Computed values

Si (space group C2/m), (010) surface, 7.7 Å film, hydrogen-capped / PBEsol / theoretical electronic band gap 2.11 eV [measured: bulk Si (phase not stated): band gap = 1.12 eV (298 K, indirect, bulk)]
zinc metastannate (space group Pnc2) / HISS / theoretical electronic band gap 3.80 eV [measured: ZnSnO3 (phase not stated): band gap = 3.5 eV (1e+20 carriers per cm³)]
Fe8Al2Si (space group C2/m), (100) surface, 15.0 Å film / r2SCAN / theoretical electronic band gap 0.00 eV
Ca4Ag2InGa (space group R-3m), (11-20)-oriented surface, 5.2 Å thick film / r2SCAN+SOC / theoretical electronic band gap 0.00 eV
AgIn, film, in (100) orientation,, approximately 13 Å thick, indexed in the ordered unit cell, with Bi on the outermost In sites / HSE12s / theoretical electronic band gap 0.00 eV
Cs2SrZn2S4 (space group C2/m), (010) surface, 4.1 Å film / HSE06 / theoretical electronic band gap 2.68 eV
LuAlO3 (space group Pm-3m) / HSE06 / theoretical electronic band gap 4.67 eV
Pt3Pd2, (110) film, about 8 Å thick ({100} on the underlying cubic axes), with Cu for the outermost Pd / HSE06 / theoretical electronic band gap 0.00 eV
Hf4Ta4Ga3Si (space group P2) / HISS / theoretical electronic band gap 0.00 eV
CsCNSe (space group Pnma), (100)-oriented surface, 4.0 Å thick film / HSEsol / theoretical electronic band gap 4.82 eV
TiPt4 (space group Imma), (100)-oriented surface, 7.9 Å thick film / HSE06 / theoretical electronic band gap 0.00 eV
TaNi3 (space group P63/mmc), (10-10)-oriented surface, 8.8 Å thick film / r2SCAN+rVV10 / theoretical electronic band gap 0.00 eV
Ti3FeN (space group Cmcm), (110)-oriented surface, 8.6 Å thick film / HSE06 / theoretical electronic band gap 0.00 eV
Cs4Na4Tl4BiSb3 (space group R3m) / HSE06 / theoretical electronic band gap 0.72 eV
V3B3C (space group Cmcm), (001)-oriented surface, 7.4 Å thick film / HSEsol / theoretical electronic band gap 0.00 eV
In4Sn5 (space group C2/m), (010)-oriented surface, 9.6 Å thick film / HSEsol / theoretical electronic band gap 0.00 eV
Nb6Mo5Al (space group Immm), (001)-oriented surface, 13.6 Å thick film / HSE06 / theoretical electronic band gap 0.00 eV
θ-aluminium oxide, (100)-oriented surface, 11.5 Å thick film / HSE06@PBE / theoretical electronic band gap 6.28 eV [measured: bulk Al2O3 (θ, C2/m): band gap = 7.4 eV]
CsSnSb (space group C2/m) / HSE06 / theoretical electronic band gap 0.00 eV
Sc5Fe (space group C2/m), (100) surface, 15.3 Å film / r2SCAN / theoretical electronic band gap 0.00 eV
Ba2Al (space group C2/m), (010)-oriented surface, 9.1 Å thick film / MS-B86bl / theoretical electronic band gap 0.00 eV
SrAuAg (space group Pnma), (110)-oriented surface, 7.9 Å thick film / HSE06 / theoretical electronic band gap 0.00 eV
Ba2Pt2Al (space group R-3m), (10-10)-oriented surface, 5.0 Å thick film / PBEsol / theoretical electronic band gap 0.00 eV
TiPdSi (space group Pnma), (110)-oriented surface, 4.8 Å thick film / PBEsol / theoretical electronic band gap 0.00 eV
MoReS4 (space group Cm) / r2SCAN+rVV10+SOC / theoretical electronic band gap 0.23 eV
NbRuRhAl, film, in (110) orientation,, about 8 Å thick, with titanium in place of the outermost aluminum / HSEsol / theoretical electronic band gap 0.00 eV
Ni6CuAgAl4 (space group I4/mmm) / WC / theoretical electronic band gap 0.00 eV
CsNiI3 (space group P63/mmc) / HSEsol (remark: not the ground state) / theoretical electronic band gap 2.34 eV [measured: optical gap = 1.47 eV (powder, diffuse reflectance)]
Li3UO4 (space group I4/mmm) / HSE06 / theoretical electronic band gap 3.44 eV
Sc6SiSe5, (010) film, about 12 Å thick ({110} on the underlying cubic axes), with Al for the outermost Sc / LDA / theoretical electronic band gap 0.00 eV
Ag7Cu3 (space group P4/mmm), (110)-oriented surface, 8.1 Å thick film / HISS / theoretical electronic band gap 0.00 eV
RbLiH2Cl4 (space group I222) / PBEsol / theoretical electronic band gap 5.39 eV